DFT results

compound  space group  functional  computed band gap [eV]  experiment
Cs₂SnI₂Br₄  I4/mmm  HSEsol  1.70  Cs2SnI2Br4 (alloy, Fm-3m): optical gap = 1.63 eV (film, UV-vis-NIR absorption edge)
KSbS₂  C2/c  r²SCAN  1.83  band gap = 1.67 eV (polycrystal, 300 K, database entry flagged as not calculated)